* Fe2OI2 (I4/mmm): DFT (r2SCAN) volume 24.3 Å3/atom
* AlGe<sub>2</sub>O<sub>5</sub>(OH) (Pnma): DFT (r2SCAN) volume 8.6 Å3/atom
* Rb<sub>3</sub>BiO<sub>4</sub> (P2/c): DFT-PBE volume 20.4 Å3/atom
* K<sub>2</sub>AgVS<sub>4</sub> (Fddd), spin-paired calculation: r2SCAN+rVV10 volume 25.3 Å3/atom [experiment: K2AgVS4 (Fddd): volume = 26.18 Å³/atom (diffraction)]